| crystal | space group | system | method | result | measured |
|---|---|---|---|---|---|
| TaIrO4 | Cmmm, no. 65 | - | PBE | bulk modulus 250 GPa | - |
| γ-magnesium hydride | - | initial structure: Pbcn | LDA | mean electronic relative permittivity 4.314; long-wavelength refractive index (mean over directions) 2.077 | MgH2 (alpha, rutile type, P42/mnm): refractive index = 1.95 (at 589.3 nm, in the basal plane, optical measurement) |
| ordered W0.5Mo0.5S1.25Te0.75 | Cm, no. 8 | - | PBE+D3(BJ) | volume 21 Å³/atom | - |
| Ge9Si | R3m | +2% uniaxial strain along [11-20], other dimensions held | MACE-MPA-0 (machine-learned potential) | energy relative to the unstrained cell 3.808 meV/atom; uniaxial stress, positive in tension 2.584 GPa | - |